Computed values

DFT (PBEsol) run on MgAlCH (P4/mmm, No. 123), uniaxially strained by +0.75% along [110] finished: length of lattice vector a = 3.027 angstrom, unit-cell edge length c = 4.322 angstrom, density = 2.696 g/cc, ⟨d_NN⟩ = 2.128 angstrom, minimum first-shell distance around Al = 2.128 angstrom, d_max from Al to its first coordination shell = 2.161 angstrom
PBE+D3(BJ) run on SSe3SnZr (P3m1, No. 156), fixed TiSnSSe3 cell (remark: doubtful: the gap is so narrow that the bands may be crossed or inverted) finished: computed minimum direct band gap = 0.681 eV
DFT (PBEsol) run on K4CuAlF8 (C2/m), -2% biaxial strain in the (001) plane finished: energy relative to the unstrained structure = 4.382 meV atom⁻¹, half-trace of the in-plane stress tensor (compression negative) = -1.977 GPa
DFT (PBE) run on CoFe (P-6m2), -1.5% biaxial strain in the (0001) plane, other dimensions held finished: total magnetic moment per atom = 1.98 μ_B/atom; vs experimental value: CoFe (Pm-3m): net moment 2.42 μB/atom (at room temperature, by vibrating sample magnetometry, on an annealed powder)
PET-MAD-S 1.6 (machine-learned potential) run on BrCuHLi (P3m1, No. 156) (remark: without LO-TO splitting) finished: highest-frequency Γ mode without LO–TO splitting = 1006 cm^-1
DFT (PBEsol) run on Co2Nb (Fd-3m, No. 227) finished: mean atomic volume = 12.2 Å^3/atom; vs experimental value: volume 12.95 Å³/atom (diffraction)
PBE+U run on NdO8Sr2V3 (C2/m, No. 12) finished: formation energy = -2.92 eV per atom
DFT (PBE) run on Ge2SiSn (P3m1, No. 156), biaxially strained by +2% in the (0001) plane finished: mean atomic volume = 26.7 Å^3/atom
DFT (PBEsol) run on MnNiRhSn (F-43m, No. 216), pressurized to 15 GPa finished: electronic density of states near the Fermi level (within about 0.2 eV) = 0.703 states/eV per atom, average v_F = 4.096 10⁵ m/s, spin polarisation in the vicinity of the Fermi level = -31.48 %, largest on-site spin moment = 3.462 Bohr magnetons
PET-MAD-S 1.6 (machine-learned potential) run on MoSi4Ti (Amm2, No. 38), biaxially strained by +2% in the (001) plane finished: mean atomic volume = 14.1 Å^3/atom
DFT (PBE) run on simple cubic germanium finished: length of lattice vector a = 2.711 angstrom, density = 6.053 g/cc, ⟨d_NN⟩ = 2.711 angstrom; vs experimental value: Ge (diamond, Fd-3m): density 5.32 g/cm³ (298 K)
r2SCAN meta-GGA run on HfO8Ti2Zr (Pmm2, No. 25) finished: formation energy = -3.42 eV per atom
r2SCAN meta-GGA run on phosgenite-type Br2CO3Pb2 finished: length of lattice vector a = 8.367 angstrom, unit-cell edge length c = 9.148 angstrom, density = 6.578 g/cc, ⟨d_NN⟩ = 2.029 angstrom, minimum first-shell distance around Br = 3.143 angstrom, d_max from Br to its first coordination shell = 4.017 angstrom; vs experimental value: a = 8.36, c = 9.08 Å (phosgenite type); Br2CO3Pb2 (phase not stated): density 6.55 g/cm³ (single crystal, 288 K, synthetic tetragonal crystals, specific gravity)
r2SCAN meta-GGA run on ZrPt3Si2Ge2 (Pm) finished: electronic density of states near the Fermi level (within about 0.2 eV) = 0.444 states/eV per atom
LAK run on tetragonal tungsten silicide (I4/mmm, No. 139), biaxially strained by -3.6% in the (001) plane finished: electronic density of states near the Fermi level (within about 0.2 eV) = 0.073 states/eV per atom, energy relative to the unstrained structure = 63.90 meV atom⁻¹, half-trace of the in-plane stress tensor (compression negative) = -22.38 GPa
MACE-MPA-0 (machine-learned potential) run on CdGeO3 (R-3c) finished: C44 = 61.47 GPa, Poisson's ratio from the Hill-averaged bulk and shear moduli = 0.306, polycrystalline longitudinal sound velocity = 6.267 km/s, shear sound speed (polycrystalline) = 3.313 km/s, elastic Debye temperature θ_D = 499.4 K; vs experimental value: CdGeO3 (phase not stated): longitudinal speed of sound 4.78 km/s (polycrystal, complex structure, not garnet, bulk density 5.71 g/cm3), transverse speed of sound 2.44 km/s (polycrystal, complex structure, not garnet, bulk density 5.71 g/cm3)
SCAN run on PtNi2GeSi2 (Pm) (remark: doubtful: it includes the strain energy of another functional's geometry) finished: formation energy = -0.44 eV per atom
DFT (PBE) run on Ga2N4ScY (Cm, No. 8), pressurized to 6 GPa finished: mean atomic volume = 11.4 Å^3/atom
MACE-MPA-0 (machine-learned potential) run on HfO6Pb2Ti (P4/mmm, No. 123), initially P4/mmm finished: mean atomic volume = 13.5 Å^3/atom
optB86b-vdW run on GeSi5 (P3m1, No. 156), biaxially strained by +1% in the (0001) plane finished: computed minimum direct band gap = 0.560 eV
DFT-LDA run on Ga3P2As (P3m1), +0.75% uniaxial strain along [0001] finished: min. optical phonon freq. at Γ (imag. as negative) = 63.21 cm^-1
r2SCAN meta-GGA run on HgLuV (Fmm2, No. 42) (remark: doubtful: it includes the strain energy of another functional's geometry) finished: formation energy = -0.14 eV per atom
rVV10 run on IrOsSe4 (P2/m, No. 10) finished: formation energy = -0.06 eV per atom
PET-OMat-S (machine-learned potential) run on wurtzite indium monophosphide (P63mc, No. 186), uniaxially strained by +2.4% along [0001] finished: energy relative to the unstrained structure = 5.132 meV atom⁻¹, applied uniaxial stress (σ > 0 for tension) = 2.559 GPa
MACE-MPA-0 (machine-learned potential) run on Cu2Ir (I4/mmm, No. 139) finished: min. optical phonon freq. at Γ (imag. as negative) = 106.8 cm^-1
r2SCAN+rVV10 run on MoReS2Se2 (P3m1, No. 156) finished: electronic density of states near the Fermi level (within about 0.2 eV) = 0.471 states/eV per atom
DFT (PBEsol) run on NiRuSi2 (P21, No. 4), uniaxially strained by -1.6% along [001] finished: length of lattice vector a = 4.579 angstrom, lattice constant b = 4.631 angstrom, unit-cell edge length c = 4.487 angstrom, density = 7.537 g/cc, ⟨d_NN⟩ = 2.357 angstrom, minimum first-shell distance around Si = 2.331 angstrom
SevenNet-l3i5 (machine-learned potential) run on CN2Nb2W (Cm, No. 8) finished: mean atomic volume = 11.1 Å^3/atom
r2SCAN+rVV10 run on galena (PbS) (Fm-3m) finished: B_0 = 61 GPa; vs experimental value: bulk modulus 58.6 GPa (galena, single crystal, 298 K, adiabatic)
DFT (PBEsol) run on HfS5SeSn2, two-dimensional crystal (remark: doubtful) finished: ionisation energy = 6.30 eV
revPBE run on 2H-zinc(II) sulfide finished: computed minimum direct band gap = 2.073 eV; vs experimental value: band gap 3.91 eV (2H, 2 K, gap at Gamma)
rev-vdW-DF2 run on IrNiRu2Si8 (P2/m, No. 10) finished: computed band gap E_g = 0.00 eV